Calculated properties

Ca16 O48 Ti1 Zr15 [P-1, No. 2]
functional: r2SCAN0
theoretical band gap: 6.29 eV

Cr1 Rh1 Ti2 [P4/mmm, No. 123]
functional: r²SCAN
volume: 14.4 Å³ per atom

antiperovskite Nd3PbN (100) [Pm-3m, No. 221]
functional: r²SCAN
surface energy: 0.86 J/m²

anti-Th3P4-type Gd4Sb3 (310)
functional: r2SCAN+rVV10
surface energy: 1.07 J/m²

Ba1 F7 Ga1 Mn1 [C2/c, No. 15]
functional: HSE06
theoretical least direct gap: 5.26 eV
theoretical band gap with spin-orbit coupling: 5.21 eV

Fe3GeTe2 (FGT) [P6_3/mmc, No. 194]
functional: r2SCAN+rVV10
theoretical band gap: 0.00 eV

K3AsS3 (potassium thioarsenite) [P2_13, No. 198], neutral sulfur vacancy defect
functional: r²SCAN
change of the net moment by a vacancy: 0.00 μB

Nb1 Zn5 [P4/mmm, No. 123]
functional: r²SCAN
shear modulus: 38 GPa
Young's modulus: 103 GPa

Hf2Pt3 [I4/mmm], (110) surface
functional: r2SCAN+rVV10
surface energy: 1.96 J/m²

NiNb4S8 [P63/mmc]
functional: r²SCAN
volume: 17.9 Å³ per atom

Hf3ZrN2 [Pm], (10-1) surface
functional: the study of adsorption in HSE06+D4 (starting from r2SCAN's structures)
remark: on one of two sides that nearly tie
adsorption energy of H by HSE06+D4: -1.33 eV

Bi2 Ga4 O9 [P2_12_12, No. 18]
functional: HSE06
theoretical band gap: 4.18 eV
experimental value: Bi2 Ga4 O9 (Pbam): band gap 2.75 eV (powder)

Al4 Ni1 O8 Zn1 [F-43m, No. 216]
functional: r²SCAN
remark: the magnetic order is undecided
net moment: 0.14 μB per atom

N2 Sr1 Zn2 (10-11) [P-3m1, No. 164]
functional: r²SCAN
surface energy: 0.71 J/m²

N5 Y4 Zr1 (001) [I4/m, No. 87]
functional: RPBE
adsorption energy of H by RPBE: 0.11 eV

Mn1 Ta1 [Pm-3m, No. 221]
functional: r²SCAN
net moment: 0.00 μB per atom

B1 Cu32 [Pm-3m, No. 221], nonmagnetic calculation
functional: r²SCAN
density: 9.03 g/cm³
cohesive energy: 3.92 eV/atom
states at Fermi level: 0.288 per eV per atom

Rh3 Sn1 Sr2 (0001) [R-3m, No. 166]
functional: r²SCAN
surface energy: 1.05 J/m²

Al1 Pt7 [Fm-3m, No. 225]
functional: r²SCAN
shear modulus: 67 GPa
Young's modulus: 185 GPa

defect chalcopyrite HgAl2Te4
functional: derived from HSE06, and from the study of doping limits (r2SCAN, against HSE06's band edges)
span between the two doping limits: 1.23 eV

MgCrN2 [R-3m], neutral N vacancy
functional: r2SCAN+rVV10
change of the net moment by a vacancy: 3 μB

Ca1 Ge1 Se2 [Pnma, No. 62]
functional: r2SCAN+rVV10
net moment: 0.00 μB per atom

B1 Lu1 Si1 [P-6m2, No. 187]
functional: r²SCAN
theoretical band gap: 0.00 eV

UIrGe [Pnma]
functional: r2SCAN+rVV10
volume: 18.8 Å³ per atom